Calculated properties

Experiment gives unstrained O2Zr (tetragonal, P42/nmc) a highest zone-centre phonon of 648 cm⁻¹ (powder, Raman spectroscopy). At the CHGNet 0.3.0 (machine-learned potential) level, t-O2Zr (-1.2% isotropic strain within the (001) plane) (remark: without LO-TO splitting) shows a highest Γ-point phonon frequency of 585 1/cm.